Relaxed structures from a DFT study of interstitial Mo in Si2CN4 (Aea2)

They can include metastable forms and reference structures, such as a clean host or a free molecule. Learned potentials proposed many of the starting structures, and made any amorphous part.

A periodic cell (C12MoN48Si24), relaxed in DD-RSH-CAM with forces of up to 0.11 eV/Å left:
85
Lattice="10.9346 0 0 5.4673 -6.963 -7.2743 5.4673 6.963 -7.2743" pbc="T T T"
C 11.491 0.007 -14.379
C 16.288 0.009 -14.324
C 13.532 0.085 -12.524
N 13.734 -1.19 -12.358
N 19.326 -1.145 -11.867
C 19.151 0.041 -11.885
N 18.966 1.225 -11.856
N 13.49 1.131 -11.845
Si 7.653 -4.236 -9.66
Si 13.133 -4.144 -9.665
Si 10.384 -2.837 -9.664
Si 15.86 -2.834 -9.674
Si 11.467 2.795 -9.674
Si 16.906 2.799 -9.69
Si 14.194 4.144 -9.683
Si 8.703 4.156 -9.624
N 16.183 -1.19 -9.495
C 16.362 -0.009 -9.505
N 16.546 1.173 -9.469
N 10.721 -1.194 -9.444
C 10.925 -0.014 -9.445
N 11.119 1.167 -9.393
N 11.626 -3.776 -8.909
N 17.072 -3.786 -8.93
N 8.889 -3.255 -8.926
N 14.35 -3.187 -8.912
N 7.489 3.126 -8.926
N 12.96 3.217 -8.91
N 10.234 3.761 -8.923
N 15.7 3.76 -8.914
Si 5.948 -4.237 -7.261
Si 8.701 -2.912 -7.26
Si 7.631 2.688 -7.272
Si 10.382 4.135 -7.267
Si 11.476 -4.146 -7.242
Si 14.204 -2.794 -7.24
Si 13.154 2.865 -7.244
Si 15.921 4.132 -7.25
N 5.443 -5.846 -7.114
N 5.792 5.675 -7.061
N 11.219 -5.836 -7.035
N 8.391 -1.266 -7.023
N 13.889 -1.136 -7.04
C 8.207 -0.091 -7.045
C 13.686 0.044 -7.033
N 8.033 1.095 -7.017
N 13.483 1.228 -6.985
N 10.369 5.838 -7.025
Mo 7.782 5.89 -7.03
N 7.466 -3.825 -6.51
N 12.958 -3.723 -6.478
N 10.207 -3.273 -6.488
N 15.69 -3.217 -6.48
N 6.142 3.085 -6.494
N 11.643 3.282 -6.485
N 8.839 3.719 -6.541
N 14.384 3.843 -6.497
Si 7.657 -4.209 -4.84
Si 13.134 -4.102 -4.808
Si 4.937 -2.829 -4.816
Si 10.373 -2.824 -4.834
Si 5.976 2.79 -4.805
Si 11.463 2.837 -4.824
Si 8.7 4.124 -4.843
Si 14.188 4.171 -4.807
N 10.711 -1.171 -4.667
C 10.905 0.012 -4.683
N 11.088 1.197 -4.676
N 5.311 -1.198 -4.585
C 5.48 -0.015 -4.572
N 5.662 1.167 -4.515
N 6.148 -3.799 -4.064
N 11.619 -3.743 -4.067
N 8.875 -3.211 -4.074
N 7.479 3.225 -4.057
N 12.959 3.205 -4.06
N 4.762 3.768 -4.068
N 10.201 3.777 -4.086
N 3.404 -3.12 -4.035
N 8.419 -1.176 -2.153
C 8.223 0.005 -2.202
N 2.536 1.101 -2.22
N 8.018 1.183 -2.217
N 2.817 -1.234 -1.713
C 2.597 0.047 -1.558

A periodic cell (C12MoN48Si24, charge -1, atomic moments summing to 1 μB), relaxed in DD-RSH-CAM with forces of up to 0.15 eV/Å left:
85
Lattice="10.9346 0 0 5.4673 -6.963 -7.2743 5.4673 6.963 -7.2743" pbc="T T T"
C 11.559 -0.028 -14.364
C 16.258 0.044 -14.336
C 13.569 0.108 -12.498
N 13.707 -1.161 -12.191
N 19.349 -1.136 -11.879
C 19.155 0.046 -11.908
N 18.945 1.225 -11.889
N 13.509 1.164 -11.802
Si 7.662 -4.243 -9.679
Si 13.138 -4.132 -9.681
Si 10.386 -2.825 -9.682
Si 15.873 -2.826 -9.683
Si 11.47 2.814 -9.687
Si 16.916 2.817 -9.697
Si 14.207 4.154 -9.687
Si 8.693 4.204 -9.646
N 10.727 -1.18 -9.464
N 16.208 -1.183 -9.476
C 10.928 0.001 -9.467
C 16.374 0 -9.513
N 16.55 1.183 -9.5
N 11.112 1.183 -9.41
N 11.632 -3.755 -8.922
N 17.08 -3.783 -8.941
N 8.892 -3.235 -8.94
N 14.355 -3.176 -8.926
N 7.5 3.131 -8.942
N 12.966 3.231 -8.92
N 10.236 3.778 -8.937
N 15.707 3.768 -8.921
Si 5.972 -4.263 -7.273
Si 11.478 -4.121 -7.256
Si 8.703 -2.889 -7.275
Si 14.22 -2.791 -7.254
Si 7.638 2.723 -7.281
Si 13.159 2.882 -7.254
Si 10.374 4.156 -7.284
Si 15.955 4.175 -7.254
N 5.504 -5.868 -7.103
N 11.207 -5.809 -7.05
C 8.233 -0.058 -7.06
N 8.397 -1.237 -7.047
N 13.913 -1.126 -7.05
C 13.691 0.052 -7.047
N 8.083 1.132 -7.023
N 13.467 1.232 -7.004
N 5.809 5.666 -7.041
Mo 7.943 5.938 -7.024
N 10.347 5.867 -7.031
N 7.479 -3.801 -6.516
N 12.962 -3.708 -6.495
N 10.216 -3.242 -6.501
N 15.7 -3.234 -6.5
N 6.138 3.064 -6.509
N 11.641 3.308 -6.5
N 8.83 3.772 -6.546
N 14.396 3.849 -6.513
Si 7.675 -4.203 -4.845
Si 13.139 -4.093 -4.823
Si 4.942 -2.835 -4.837
Si 10.381 -2.8 -4.843
Si 5.988 2.789 -4.819
Si 11.461 2.868 -4.835
Si 8.684 4.195 -4.83
Si 14.201 4.176 -4.827
N 10.728 -1.147 -4.686
C 10.914 0.038 -4.699
N 11.082 1.224 -4.699
N 5.306 -1.196 -4.63
C 5.478 -0.015 -4.591
N 5.668 1.166 -4.512
N 6.161 -3.777 -4.074
N 11.626 -3.725 -4.079
N 8.884 -3.176 -4.083
N 3.417 -3.135 -4.056
N 7.492 3.21 -4.072
N 12.961 3.23 -4.078
N 4.769 3.766 -4.082
N 10.204 3.799 -4.094
N 2.539 1.108 -2.287
N 8.417 -1.165 -2.158
C 8.225 0.017 -2.194
N 8.018 1.195 -2.195
N 2.793 -1.218 -1.847
C 2.628 0.059 -1.585

A periodic cell (C12MoN48Si24, charge -2, atomic moments summing to 1.8 μB), relaxed in DD-RSH-CAM with forces of up to 0.11 eV/Å left:
85
Lattice="10.9346 0 0 5.4673 -6.963 -7.2743 5.4673 6.963 -7.2743" pbc="T T T"
C 11.456 0.089 -14.36
C 16.27 0.031 -14.345
C 13.533 0.052 -12.413
N 13.743 -1.199 -12.013
N 19.367 -1.132 -11.867
C 19.151 0.045 -11.91
N 18.916 1.218 -11.901
N 13.519 1.126 -11.691
Si 7.672 -4.276 -9.7
Si 13.154 -4.128 -9.681
Si 10.391 -2.834 -9.67
Si 15.89 -2.829 -9.69
Si 11.483 2.813 -9.68
Si 16.932 2.818 -9.69
Si 8.702 4.196 -9.65
Si 14.223 4.152 -9.696
N 16.239 -1.186 -9.472
C 16.377 0.001 -9.518
N 16.533 1.188 -9.51
N 10.698 -1.181 -9.436
C 10.926 -0.004 -9.447
N 11.128 1.176 -9.393
N 11.647 -3.755 -8.915
N 17.101 -3.781 -8.937
N 8.904 -3.276 -8.931
N 14.374 -3.178 -8.918
N 7.521 3.103 -8.94
N 12.984 3.239 -8.92
N 10.248 3.769 -8.934
N 15.726 3.786 -8.924
Si 5.947 -4.227 -7.265
Si 11.49 -4.134 -7.253
Si 8.695 -2.929 -7.267
Si 14.225 -2.769 -7.255
Si 7.664 2.725 -7.269
Si 13.181 2.911 -7.253
Si 10.362 4.14 -7.275
Si 15.975 4.225 -7.258
N 11.24 -5.823 -7.054
N 16.261 -5.786 -7.091
N 13.884 -1.108 -7.066
C 8.165 -0.102 -7.066
C 13.688 0.075 -7.053
N 5.747 5.755 -7.059
N 8.372 -1.278 -7.043
N 7.956 1.077 -7.045
N 13.488 1.258 -7
N 10.335 5.87 -7.048
Mo 7.82 6.184 -7.048
N 7.482 -3.857 -6.505
N 12.972 -3.698 -6.494
N 10.22 -3.258 -6.501
N 15.719 -3.15 -6.499
N 6.169 3.128 -6.504
N 11.675 3.339 -6.501
N 8.915 3.631 -6.497
N 14.417 3.874 -6.513
Si 7.682 -4.269 -4.821
Si 13.149 -4.092 -4.825
Si 4.956 -2.828 -4.821
Si 10.384 -2.813 -4.843
N 11.11 1.209 -4.766
Si 6.003 2.808 -4.825
Si 11.476 2.866 -4.848
Si 8.696 4.19 -4.834
Si 14.217 4.181 -4.823
N 10.721 -1.156 -4.699
C 10.926 0.027 -4.734
N 5.315 -1.19 -4.574
C 5.468 -0.005 -4.589
N 5.64 1.179 -4.569
N 6.17 -3.784 -4.068
N 11.638 -3.722 -4.077
N 3.44 -3.171 -4.061
N 8.889 -3.192 -4.087
N 7.507 3.172 -4.071
N 12.973 3.238 -4.088
N 4.782 3.772 -4.072
N 10.224 3.765 -4.084
N 2.535 1.064 -2.456
N 8.434 -1.163 -2.174
C 8.234 0.018 -2.192
N 8.015 1.193 -2.177
N 2.804 -1.239 -1.951
C 2.583 0.037 -1.681

A periodic cell (C12MoN48Si24, charge -3, atomic moments summing to 1 μB), relaxed in DD-RSH-CAM with forces of up to 0.17 eV/Å left:
85
Lattice="10.9346 0 0 5.4673 -6.963 -7.2743 5.4673 6.963 -7.2743" pbc="T T T"
C 10.911 0.035 -14.357
C 16.412 0.015 -14.339
N 13.698 -1.195 -11.884
N 19.267 -1.161 -11.9
C 13.6 0.002 -11.933
C 19.113 0.031 -11.912
N 13.486 1.189 -11.938
N 18.953 1.22 -11.887
Si 13.156 -4.268 -9.696
Si 7.655 -4.151 -9.695
Si 10.407 -2.854 -9.689
Si 15.849 -2.789 -9.682
Si 11.48 2.801 -9.7
Si 16.955 2.851 -9.7
Si 8.753 4.138 -9.683
Si 14.189 4.162 -9.685
N 10.788 -1.216 -9.455
C 10.933 -0.029 -9.478
C 16.371 0.024 -9.476
N 11.097 1.158 -9.477
N 16.608 1.193 -9.545
N 16.109 -1.142 -9.384
N 11.655 -3.799 -8.94
N 17.098 -3.719 -8.933
N 8.915 -3.254 -8.934
N 14.362 -3.26 -8.933
N 12.984 3.136 -8.928
N 7.539 3.151 -8.92
N 15.712 3.749 -8.923
N 10.257 3.753 -8.926
Si 6 -4.093 -7.254
Si 11.471 -4.117 -7.25
Si 14.217 -2.815 -7.27
Si 8.731 -2.727 -7.271
N 8.373 -1.112 -7.282
Si 10.403 4.149 -7.264
Si 15.866 4.164 -7.269
Si 7.674 2.736 -7.222
Si 13.124 2.819 -7.247
N 5.64 -5.745 -7.065
N 13.83 -1.178 -7.124
C 13.64 0 -7.057
N 11.159 -5.771 -7.02
N 13.435 1.178 -6.988
N 10.714 5.803 -7.049
N 16.195 5.816 -7.043
N 8.001 1.165 -6.724
N 7.514 -3.744 -6.515
N 12.988 -3.745 -6.501
N 10.249 -3.173 -6.512
N 15.716 -3.15 -6.5
C 8.217 -0.128 -6.484
N 6.166 3.248 -6.514
N 11.626 3.224 -6.495
N 8.897 3.784 -6.516
N 14.361 3.768 -6.498
Si 5.924 2.766 -4.864
Si 8.72 4.168 -4.852
Si 7.683 -4.104 -4.844
Si 13.174 -4.069 -4.821
Si 10.411 -2.67 -4.843
Si 5.049 -2.63 -4.833
Si 11.36 2.775 -4.831
Si 14.165 4.144 -4.829
N 5.546 -1.103 -4.68
N 10.785 -1.058 -4.666
C 10.186 0.084 -4.659
C 6.118 0.071 -4.649
Mo 8.188 0.805 -4.613
N 5.445 1.208 -4.633
N 10.614 1.314 -4.64
N 6.173 -3.786 -4.083
N 11.664 -3.67 -4.077
N 8.925 -3.212 -4.079
N 3.489 -3.136 -4.083
N 7.54 3.106 -4.135
N 12.926 3.177 -4.091
N 4.761 3.815 -4.093
N 10.246 3.916 -4.093
C 8.23 -0.208 -2.779
N 8.056 1.075 -2.473
C 2.695 -0.019 -2.202
N 2.451 1.153 -2.196
N 2.924 -1.193 -2.125
N 8.365 -1.221 -2.022

A periodic cell (C12MoN48Si24, charge -4, atomic moments summing to 1.8 μB), relaxed in DD-RSH-CAM with forces of up to 0.32 eV/Å left:
85
Lattice="10.9346 0 0 5.4673 -6.963 -7.2743 5.4673 6.963 -7.2743" pbc="T T T"
C 11.668 0.029 -14.367
C 15.74 0.144 -14.349
C 13.65 0.075 -12.379
N 13.814 -1.155 -11.894
N 19.403 -1.136 -11.874
C 19.151 0.034 -11.904
N 18.901 1.202 -11.85
N 13.492 1.147 -11.653
Si 7.658 -4.253 -9.717
Si 13.125 -4.128 -9.684
Si 10.386 -2.853 -9.667
Si 15.875 -2.838 -9.679
Si 11.464 2.812 -9.67
Si 16.923 2.832 -9.676
Si 14.213 4.151 -9.677
Si 8.709 4.22 -9.65
N 10.682 -1.191 -9.455
C 10.921 -0.015 -9.461
C 16.378 0 -9.502
N 16.555 1.185 -9.492
N 16.226 -1.186 -9.449
N 11.131 1.162 -9.401
N 11.633 -3.758 -8.911
N 17.094 -3.78 -8.929
N 8.89 -3.268 -8.927
N 14.358 -3.197 -8.914
N 7.502 3.156 -8.93
N 12.972 3.225 -8.915
N 10.226 3.737 -8.93
N 15.71 3.777 -8.913
Si 5.964 -4.278 -7.258
Si 8.695 -2.912 -7.257
Si 7.659 2.766 -7.258
Si 10.371 4.206 -7.265
Si 15.995 4.276 -7.252
Si 11.411 -4.257 -7.247
Si 14.189 -2.83 -7.243
Si 13.169 2.886 -7.245
N 5.466 -5.851 -7.063
N 11.142 -5.86 -7.081
N 8.334 -1.259 -7.055
C 8.155 -0.079 -7.095
C 13.689 0.032 -7.059
N 7.97 1.102 -7.098
N 5.762 5.738 -7.077
Mo 8.262 6.465 -7.114
N 13.863 -1.156 -7.046
N 13.516 1.22 -7.033
N 10.548 5.815 -7.027
N 7.478 -3.827 -6.487
N 12.932 -3.746 -6.496
N 10.215 -3.203 -6.499
N 15.693 -3.218 -6.499
N 6.143 3.097 -6.502
N 11.652 3.259 -6.516
N 8.907 3.632 -6.477
N 14.415 3.838 -6.514
Si 11.458 2.874 -4.856
Si 7.68 -4.257 -4.807
Si 13.117 -4.118 -4.833
Si 4.927 -2.856 -4.829
Si 10.372 -2.806 -4.842
Si 6.001 2.8 -4.826
Si 8.697 4.227 -4.835
Si 14.211 4.173 -4.844
C 10.922 0.032 -4.683
N 11.104 1.212 -4.713
N 5.277 -1.203 -4.629
N 10.717 -1.151 -4.645
C 5.464 -0.022 -4.605
N 5.676 1.155 -4.558
N 6.157 -3.775 -4.059
N 11.618 -3.727 -4.068
N 3.415 -3.192 -4.066
N 8.879 -3.173 -4.073
N 7.491 3.2 -4.072
N 12.948 3.278 -4.094
N 4.762 3.744 -4.07
N 10.215 3.761 -4.069
N 2.523 1.093 -2.569
N 8.404 -1.168 -2.167
C 8.217 0.015 -2.197
N 8.03 1.194 -2.227
N 2.877 -1.182 -2.053
C 2.702 0.097 -1.77

A periodic cell (C12MoN48Si24, charge +6), relaxed in DD-RSH-CAM with forces of up to 0.13 eV/Å left:
85
Lattice="10.9346 0 0 5.4673 -6.963 -7.2743 5.4673 6.963 -7.2743" pbc="T T T"
C 16.306 0.026 -14.345
C 11.421 -0.187 -14.044
N 13.592 -1.003 -12.011
N 18.858 1.138 -12.011
C 19.048 -0.03 -11.908
C 13.569 0.208 -11.917
N 19.236 -1.21 -11.766
N 13.596 1.379 -11.779
Si 13.062 -3.904 -9.756
Si 7.672 -4.255 -9.663
Si 10.339 -2.758 -9.692
N 16.29 -1.247 -9.743
Si 16.851 2.757 -9.696
Si 8.669 4.056 -9.668
Si 14.222 4.271 -9.687
Si 15.884 -2.838 -9.623
C 16.342 -0.047 -9.611
Si 11.449 2.853 -9.648
N 10.674 -1.135 -9.477
C 10.949 0.036 -9.46
N 16.406 1.136 -9.446
N 11.23 1.2 -9.398
N 11.6 -3.725 -8.97
N 14.338 -3.146 -8.951
N 17.057 -3.876 -8.92
N 8.849 -3.223 -8.934
N 7.459 3.002 -8.93
N 12.961 3.395 -8.931
N 10.162 3.727 -8.857
N 15.728 3.88 -8.909
Si 11.462 -4.152 -7.296
Si 8.717 -2.907 -7.275
Si 7.608 2.626 -7.314
Si 13.168 2.899 -7.305
N 11.189 -5.804 -7.16
Si 5.981 -4.182 -7.231
Si 14.158 -2.766 -7.249
Si 15.925 4.101 -7.222
Si 10.354 4.228 -7.238
N 13.927 -1.093 -7.091
C 13.684 0.079 -7.065
N 8.481 -1.147 -7.022
N 13.428 1.262 -6.976
N 10.479 5.843 -6.952
N 5.876 -6.002 -6.944
C 8.416 -0.009 -6.811
N 6.054 5.488 -6.577
N 7.45 -3.722 -6.475
N 12.918 -3.7 -6.513
N 10.197 -3.263 -6.519
N 15.637 -3.318 -6.505
N 8.366 1.237 -6.525
N 6.132 3.012 -6.48
N 11.626 3.281 -6.515
N 14.389 3.868 -6.51
N 8.684 3.731 -6.421
Si 7.435 4.733 -5.566
Si 13.094 -4.186 -4.863
Si 10.403 -2.923 -4.867
Si 11.682 2.694 -4.945
Si 7.638 -3.995 -4.78
Si 4.849 -2.906 -4.827
N 10.862 -1.225 -4.775
C 10.889 -0.07 -4.824
N 10.78 1.187 -4.796
Mo 9.027 2.346 -4.809
Si 5.779 2.643 -4.809
Si 14.177 4.192 -4.825
N 5.113 -1.243 -4.685
C 5.372 -0.099 -4.584
N 5.674 1.067 -4.443
N 7.36 3.376 -4.249
N 11.59 -3.816 -4.07
N 8.886 -3.019 -4.083
N 13.027 3.09 -4.079
N 10.214 3.404 -4.076
N 4.737 3.766 -4.089
N 6.13 -3.721 -4.041
N 3.378 -3.291 -4.049
N 8.269 1.474 -3.08
C 8.414 0.255 -2.699
N 8.54 -0.868 -2.406
C 2.637 -0.117 -2.177
N 2.503 1.076 -2.189
N 2.734 -1.311 -2.11

A periodic cell (C12MoN48Si24, charge -2), relaxed in DD-RSH-CAM with forces of up to 0.25 eV/Å left:
85
Lattice="10.9346 0 0 5.4673 -6.963 -7.2743 5.4673 6.963 -7.2743" pbc="T T T"
C 11.618 -0.052 -14.341
C 16.274 0.049 -14.335
C 13.606 0.098 -12.507
N 13.641 -1.157 -12.047
N 19.35 -1.147 -11.878
C 19.153 0.034 -11.915
N 18.935 1.212 -11.9
N 13.547 1.171 -11.809
Si 7.66 -4.249 -9.676
Si 13.135 -4.135 -9.686
Si 10.382 -2.829 -9.69
Si 15.873 -2.828 -9.681
Si 11.464 2.815 -9.691
Si 16.919 2.821 -9.697
Si 14.209 4.148 -9.688
Si 8.68 4.236 -9.653
N 10.728 -1.185 -9.471
N 16.203 -1.182 -9.466
C 10.931 -0.004 -9.481
C 16.372 0.001 -9.513
N 16.559 1.182 -9.507
N 11.111 1.178 -9.421
N 11.629 -3.754 -8.925
N 17.079 -3.782 -8.938
N 8.888 -3.218 -8.942
N 14.353 -3.182 -8.93
N 7.503 3.126 -8.948
N 12.962 3.227 -8.923
N 10.227 3.77 -8.94
N 15.701 3.756 -8.923
Si 5.977 -4.288 -7.273
Si 11.477 -4.118 -7.258
Si 8.701 -2.876 -7.276
Si 14.224 -2.803 -7.259
Si 7.632 2.744 -7.283
Si 13.146 2.876 -7.257
Si 10.358 4.164 -7.289
Si 15.958 4.195 -7.251
N 5.537 -5.884 -7.088
N 8.416 -1.215 -7.054
N 13.917 -1.135 -7.053
C 8.256 -0.035 -7.06
C 13.683 0.041 -7.051
N 11.217 -5.799 -7.045
N 8.112 1.156 -7.018
N 13.445 1.218 -7.009
N 5.767 5.652 -7.001
N 10.393 5.868 -7.031
Mo 7.971 5.981 -7.013
N 7.476 -3.775 -6.516
N 12.963 -3.707 -6.492
N 10.218 -3.228 -6.506
N 15.699 -3.245 -6.501
N 6.123 3.041 -6.518
N 11.625 3.301 -6.506
N 8.809 3.808 -6.549
N 14.384 3.832 -6.517
Si 7.689 -4.218 -4.851
Si 13.139 -4.101 -4.822
Si 4.945 -2.85 -4.839
Si 10.38 -2.795 -4.843
Si 5.991 2.783 -4.829
Si 11.447 2.879 -4.835
Si 8.661 4.24 -4.817
Si 14.2 4.163 -4.834
N 10.739 -1.143 -4.69
C 10.918 0.042 -4.696
N 11.076 1.23 -4.696
N 5.306 -1.204 -4.649
C 5.473 -0.023 -4.598
N 5.661 1.157 -4.511
N 6.171 -3.778 -4.077
N 11.623 -3.725 -4.085
N 3.424 -3.154 -4.063
N 8.882 -3.162 -4.087
N 7.494 3.185 -4.078
N 12.953 3.229 -4.082
N 4.763 3.747 -4.084
N 10.196 3.806 -4.09
N 2.534 1.119 -2.271
N 8.407 -1.17 -2.152
C 8.22 0.012 -2.185
N 8.014 1.191 -2.184
N 2.781 -1.203 -1.939
C 2.641 0.063 -1.556

A periodic cell (C12MoN48Si24, charge -4), relaxed in DD-RSH-CAM:
85
Lattice="10.9346 0 0 5.4673 -6.963 -7.2743 5.4673 6.963 -7.2743" pbc="T T T"
C 11.736 -0.061 -14.321
C 15.685 0.101 -14.337
C 13.663 0.056 -12.382
N 19.385 -1.172 -11.871
C 19.125 -0.004 -11.917
N 18.867 1.163 -11.883
N 13.819 -1.12 -11.765
N 13.51 1.187 -11.752
Si 7.665 -4.26 -9.675
Si 13.11 -4.141 -9.691
Si 10.383 -2.849 -9.688
Si 15.862 -2.848 -9.685
Si 11.465 2.809 -9.689
Si 16.912 2.816 -9.684
Si 14.206 4.142 -9.677
Si 8.712 4.197 -9.669
N 10.715 -1.195 -9.502
C 10.941 -0.019 -9.511
C 16.373 -0.017 -9.499
N 11.138 1.159 -9.452
N 16.563 1.166 -9.484
N 16.211 -1.201 -9.445
N 11.619 -3.758 -8.926
N 17.083 -3.781 -8.938
N 8.878 -3.202 -8.94
N 14.347 -3.215 -8.925
N 7.492 3.145 -8.944
N 12.965 3.211 -8.917
N 10.224 3.712 -8.93
N 15.699 3.755 -8.917
Si 5.997 -4.282 -7.267
Si 11.361 -4.234 -7.258
Si 14.175 -2.863 -7.253
Si 8.704 -2.819 -7.273
Si 7.657 2.834 -7.266
Si 15.971 4.243 -7.25
Si 10.409 4.261 -7.292
Si 13.139 2.857 -7.248
N 5.639 -5.875 -7.05
N 10.914 -5.771 -7.084
N 13.857 -1.184 -7.053
N 8.352 -1.146 -7.102
C 8.259 0.044 -7.065
C 13.664 0.001 -7.065
N 5.707 5.702 -7.052
N 10.741 5.841 -7.054
N 8.18 1.241 -6.983
N 13.47 1.187 -7.037
Mo 8.273 6.353 -7.036
N 8.801 3.938 -6.556
N 12.911 -3.775 -6.511
N 7.487 -3.729 -6.504
N 15.678 -3.267 -6.515
N 10.225 -3.105 -6.511
N 6.128 3.059 -6.516
N 11.614 3.235 -6.512
N 14.393 3.798 -6.514
Si 4.913 -2.881 -4.851
Si 7.685 -4.218 -4.84
Si 13.101 -4.148 -4.847
Si 10.375 -2.793 -4.837
Si 6.005 2.774 -4.836
Si 11.457 2.865 -4.843
Si 14.204 4.138 -4.842
Si 8.684 4.28 -4.801
N 5.235 -1.215 -4.686
N 11.104 1.211 -4.673
N 10.737 -1.151 -4.585
C 5.457 -0.043 -4.628
C 10.931 0.03 -4.637
N 5.702 1.128 -4.553
N 6.163 -3.759 -4.072
N 11.604 -3.749 -4.078
N 3.413 -3.239 -4.079
N 8.877 -3.155 -4.077
N 7.5 3.19 -4.089
N 12.956 3.229 -4.08
N 4.763 3.716 -4.083
N 10.203 3.756 -4.084
N 2.545 1.114 -2.327
N 8.4 -1.178 -2.158
C 8.199 0.002 -2.19
N 7.999 1.18 -2.217
N 2.907 -1.207 -2.137
C 2.723 0.011 -1.67

A periodic cell (C12MoN48Si24, charge -4, atomic moments summing to 1.7 μB), relaxed in r2SCAN with forces of up to 0.11 eV/Å left:
85
Lattice="10.9346 0 0 5.4673 -6.963 -7.2743 5.4673 6.963 -7.2743" pbc="T T T"
C 11.65 0.043 -14.346
C 15.74 0.136 -14.326
C 13.653 0.07 -12.331
C 19.161 0.048 -11.874
N 13.79 -1.166 -11.835
N 19.394 -1.134 -11.835
N 18.934 1.228 -11.809
N 13.524 1.152 -11.593
Si 7.656 -4.261 -9.748
Si 13.13 -4.123 -9.696
Si 10.381 -2.859 -9.677
Si 15.881 -2.837 -9.69
Si 11.463 2.808 -9.678
Si 16.924 2.831 -9.694
Si 8.709 4.221 -9.671
Si 14.214 4.156 -9.692
C 16.388 -0.002 -9.481
N 16.522 1.197 -9.466
N 10.7 -1.207 -9.418
N 16.28 -1.203 -9.417
C 10.912 -0.017 -9.43
N 11.094 1.174 -9.358
N 17.085 -3.818 -8.951
N 7.516 3.132 -8.956
N 10.235 3.764 -8.954
N 11.624 -3.782 -8.936
N 8.873 -3.265 -8.947
N 14.35 -3.163 -8.935
N 12.984 3.208 -8.938
N 15.725 3.804 -8.938
Si 5.953 -4.288 -7.268
Si 11.418 -4.259 -7.262
Si 8.687 -2.929 -7.269
Si 14.191 -2.818 -7.257
Si 7.656 2.756 -7.274
Si 13.173 2.896 -7.259
Si 10.369 4.207 -7.278
Si 15.99 4.28 -7.265
N 11.151 -5.86 -7.055
C 8.126 -0.099 -7.087
N 7.973 1.095 -7.084
N 5.794 5.731 -7.052
Mo 8.239 6.485 -7.087
N 5.408 -5.854 -7.041
N 8.267 -1.295 -7.036
N 13.851 -1.155 -7.017
C 13.706 0.046 -7.036
N 13.565 1.247 -7
N 10.597 5.806 -6.99
N 7.487 -3.881 -6.507
N 12.942 -3.753 -6.516
N 10.224 -3.186 -6.525
N 15.706 -3.195 -6.521
N 6.124 3.073 -6.529
N 11.643 3.238 -6.543
N 8.902 3.629 -6.493
N 14.403 3.88 -6.538
Si 10.365 -2.803 -4.859
Si 11.452 2.879 -4.875
Si 14.211 4.186 -4.857
Si 7.681 -4.272 -4.812
Si 13.116 -4.108 -4.846
Si 4.936 -2.856 -4.842
Si 5.999 2.8 -4.842
Si 8.695 4.221 -4.848
C 10.911 0.036 -4.675
N 11.053 1.232 -4.701
N 5.338 -1.221 -4.601
N 10.741 -1.16 -4.625
C 5.483 -0.024 -4.581
N 5.659 1.167 -4.519
N 6.143 -3.814 -4.079
N 11.602 -3.744 -4.094
N 3.408 -3.161 -4.094
N 8.859 -3.15 -4.098
N 7.5 3.18 -4.092
N 12.949 3.276 -4.122
N 4.773 3.769 -4.09
N 10.224 3.789 -4.088
N 2.534 1.085 -2.624
C 8.231 0.021 -2.184
N 8.083 1.215 -2.207
N 2.843 -1.191 -2.055
N 8.383 -1.175 -2.141
C 2.693 0.103 -1.786
